Computed values

PET-MAD-S 1.6 (machine-learned potential) run on IrCuAl6 (#187) finished: energy of formation = -0.33 eV/atom
revTPSS run on HfZr2N3 (#71), +2% biaxial strain in the (100) plane finished: density of states within about 0.2 eV of the Fermi level = 0.327 states/eV per atom
DFT (LDA) run on MgZnO2 (#8), +0.75% biaxial strain in the (001) plane finished: volume = 11.6 Å³/atom
DFT-r2SCAN run on chalcopyrite ZnGeAs2, +1.5% uniaxial strain along [001] finished: lowest optical phonon at the zone centre (negative if imaginary) = 76.25 cm⁻¹
PET-MAD-S 1.6 (machine-learned potential) run on ThPb (#166) finished: energy of formation = -0.31 eV/atom
Tersoff (force field) run on SiGe (#164), +4.5% biaxial strain in the (0001) plane (remark: without LO-TO splitting) finished: top optical phonon = 443 cm-1; vs experiment: Si0.5Ge0.5 (diamond-type random alloy, Fd-3m): highest zone-centre phonon 490 cm⁻¹ (film, 300 K, Raman scattering)
DFT-PBE run on In7P4As3 (#8) (remark: doubtful: it includes the strain energy of another functional's geometry) finished: energy of formation = -0.24 eV/atom
revPBE run on SnSe, ultrathin sheet, +1% biaxial strain in its plane finished: ionization energy = 4.56 eV
DFT-PBEsol run on CeCu2Ge2 (I4/mmm) finished: net moment = 0.08 μB/atom
GW (G0W0@PBE) run on ScTaO4 (P21), +4.5% biaxial strain in the (100) plane finished: calculated smallest direct gap = 4.530 eV
DFT (LDA) run on Cs3HBr2 (#187) finished: calculated smallest direct gap = 3.094 eV
DFT-PBE run on In4Al4N5P3 (#6) finished: calculated band gap = 0.00 eV
MACE-MPA-0 (machine-learned potential) run on TaMoC2 (#12) finished: energy of formation = -0.28 eV/atom
PBE+D3 run on B1 AlN finished: volume = 8.3 Å³/atom; vs experiment: AlN (P63mc): volume 10.43 Å³/atom (diffraction)
GW (G0W0@PBE) run on WMoS2Se2 (P3m1) finished: calculated band gap = 1.21 eV; vs experiment: WMoS2Se2 (alloy, P63/mmc): optical gap 1.74 eV (nanostructure, UV-Vis absorbance)
DFT-PBEsol run on WPCl (#187), at 1 GPa finished: density of states within about 0.2 eV of the Fermi level = 0.645 states/eV per atom
revPBE run on hexagonal MoP, -3% biaxial strain in the (0001) plane finished: density of states within about 0.2 eV of the Fermi level = 0.365 states/eV per atom, mean Fermi velocity = 6.588 10⁵ m/s, energy relative to the unstrained cell = 30.39 meV/atom, mean in-plane stress, positive in tension = -11.49 GPa
DFT (LDA) run on Sb2Se2Te (#166) finished: lowest optical phonon at the zone centre (negative if imaginary) = 59.89 cm⁻¹
DFT (LDA) run on TaMo3CN (#8), +1.5% biaxial strain in the (001) plane finished: density of states within about 0.2 eV of the Fermi level = 0.597 states/eV per atom
PBEsol+U run on LuYAl2O6 (#121) finished: mean electron mass = 0.68 m_e
DFT-PBE run on TiVCo2 (Pmm2), -1.2% biaxial strain in the (001) plane finished: volume = 12.3 Å³/atom
PBE+U run on V3Ag4ZnO8 (#12) finished: net moment = 0.06 μB/atom
DFT-PBEsol run on Ge2BiSbTe5 (Cm) finished: volume = 30.6 Å³/atom
PBE+D2 run on Na2CaNI (#123), +3% uniaxial strain along [100] finished: volume = 22.2 Å³/atom